First-principles data

Ga5Al3N7As in P3m1
functional: MACE-MPA-0 (machine-learned potential)
average volume per atom: 12.5 Å^3/atom

titanium diselenide in Pbcn
functional: GFN1-xTB (tight binding)
remark: doubtful: it relaxed to a cell whose proportions differ from the given one's by over 8%
average volume per atom: 19.9 Å^3/atom
experiment: TiSe2 (P-3m1): volume 21.60 Å³/atom (diffraction)

Pb4CdSTe4 in R3m, +2.4% shear strain between [11-20] and [1-100]
functional: HSE06
remark: doubtful: the k-points may have missed a band edge, or a crossing of bands
calculated energy gap: 0.96 eV

AsN2NbTa2 in Amm2
functional: PBEsol
average volume per atom: 12.7 Å^3/atom

Au6Cu in P4/mmm
functional: LDA
ΔEf: 0.08 eV per atom

CuIr3 in Cmmm, +2.4% uniaxial strain along [100]
functional: r2SCAN
DOS within ~0.2 eV of EF: 1.504 states/eV per atom
average Fermi velocity: 3.160 10⁵ m/s
E_strained − E_unstrained: 7.581 meV atom⁻¹
uniaxial stress (+ tensile, − compressive): 7.113 GPa

wurtzite boron arsenide
functional: r2SCAN
wavenumber of the lowest-lying optical phonon at the Brillouin zone centre (negative if imaginary): 138.9 cm-1
average κL at 300 K: 1069 W/m-K
κL perpendicular to c at 300 K: 1155 W/m-K
c-axis κ_lat at 300 K: 898.6 W/m-K
mean phonon thermal conductivity κph at 300 K, excluding phonon-isotope scattering: 1234 W/m-K
experiment: BAs (F-43m): thermal conductivity 1160 W/(m K) (295 K, time-domain thermoreflectance); BAs (zincblende, F-43m): thermal conductivity 11.4 W/(cm K)

BaBi2CaZn in Cmc21, +1% biaxial strain in the (001) plane
functional: r2SCAN
distance from calcium to the furthest atom in its first coordination sphere: 3.294 angstrom
strain perpendicular to the (001) plane: -0.614 %

NiV5 in Cmmm, at 6 GPa
functional: PBEsol
remark: without LO-TO splitting
highest phonon wavenumber at q = 0 (without LO–TO splitting): 319 cm-1

S2TeY2 in Immm
functional: HSE06
average volume per atom: 30.2 Å^3/atom

CaHfLi2Se5Sr in Cm
functional: r²SCAN+D3(BJ)
hole effective mass mh* harmonically averaged over directions: 0.463 m_0
mixing enthalpy with respect to C2/m Sr2Li2HfSe5 and C2/m Ca2Li2HfSe5: -0.130 meV atom⁻¹

La2OPt2Y2 in I4/mmm
functional: LAK
remark: doubtful: it includes the strain energy of another functional's geometry
ΔEf: -1.74 eV per atom

Be2BiP3Si2 in C2
functional: PET-OMat-S (machine-learned potential)
wavenumber of the lowest-lying optical phonon at the Brillouin zone centre (negative if imaginary): 117.6 cm-1

cubic gallium arsenide, +3.6% uniaxial strain along [111]
functional: MS2
E_strained − E_unstrained: 12.26 meV atom⁻¹
uniaxial stress (+ tensile, − compressive): 4.693 GPa

barium hexafluoroplumbate in R-3
functional: MN12-SX
calculated energy gap: 5.47 eV

BrCl2La in R-3m
functional: HSE06+D3
average volume per atom: 28.1 Å^3/atom

Bi5O12SbW in P1
functional: PBEsol
hole effective mass mh* harmonically averaged over directions: 1.015 m_0
modulus of rigidity (Hill average): 28.95 GPa
Hill-averaged Young's modulus: 77.38 GPa
highest Gamma-point phonon wavenumber of the calculated cell: 800.8 cm-1
mixing enthalpy with respect to R-3 Bi6WO12 and R-3 Sb6WO12: -2.553 meV atom⁻¹
Poisson's ratio from the Hill-averaged bulk and shear moduli: 0.337

AlNi2Pd in P4/mmm, at 7.5 GPa
functional: HSE06
wavenumber of the lowest-lying optical phonon at the Brillouin zone centre (negative if imaginary): 164.4 cm-1

In2Al3P2As3 in R3m
functional: PBEsol
incompressibility: 70 GPa

ordered GaP0.6As0.4 in I-4m2
functional: PBEsol
θD from elastic constants: 387.7 K

Ge2NbSc2Ta in P-4m2
functional: r2SCAN
average volume per atom: 18.9 Å^3/atom

Ga3Al2P2Sb3 in R3m
functional: MACE-MPA-0 (machine-learned potential)
average volume per atom: 25.7 Å^3/atom

In4P3Sb in R3m
functional: r2SCAN
remark: doubtful
average κL at 300 K: 14.21 W/m-K
κL perpendicular to c at 300 K: 16.74 W/m-K
c-axis κ_lat at 300 K: 9.148 W/m-K
mean phonon thermal conductivity κph at 300 K, excluding phonon-isotope scattering: 14.27 W/m-K

AgInZr2 in P4/mmm
functional: LDA
ΔEf: -0.28 eV per atom

BeTe4Zn3 in I-42m, +2% biaxial strain in the (001) plane
functional: r2SCAN
unit-cell parameter a: 6.122 angstrom
unit-cell edge length c: 11.73 angstrom
crystal density: 5.406 g/cc
mean nearest-neighbour distance: 2.551 angstrom
minimum first-shell coordination distance d_min of Te: 2.486 angstrom
distance from tellurium to the furthest atom in its first coordination sphere: 2.677 angstrom

Ge2HfNbTa2 in Cmcm, at 10 GPa
functional: r2SCAN
unit-cell parameter a: 5.316 angstrom
lattice constant b: 14.31 angstrom
unit-cell edge length c: 5.318 angstrom
crystal density: 12.78 g/cc
mean nearest-neighbour distance: 2.662 angstrom
minimum first-shell coordination distance d_min of Hf: 2.667 angstrom

BrF4Li in I-4
functional: LDA
remark: doubtful: it includes the strain energy of another functional's geometry
ΔEf: -1.83 eV per atom

Cu4Ti3 in I4/mmm, +1% biaxial strain in the (001) plane
functional: EAM (force field)
wavenumber of the lowest-lying optical phonon at the Brillouin zone centre (negative if imaginary): 98.99 cm-1

Mo5W4 in P-3m1
functional: HSE06
DOS within ~0.2 eV of EF: 0.399 states/eV per atom

Hg3SeTe2 in I-4m2
functional: PBEsol
average volume per atom: 32.5 Å^3/atom

BrCsF2 in Pnnm, +1% biaxial strain in the (010) plane
functional: GW (G₀W₀@HSE06)
calculated Eg^dir: 8.216 eV

ordered PtGe0.5Si0.5 in Fm-3m
functional: HSE06
remark: doubtful: it includes the strain energy of another functional's geometry
ΔEf: -0.22 eV per atom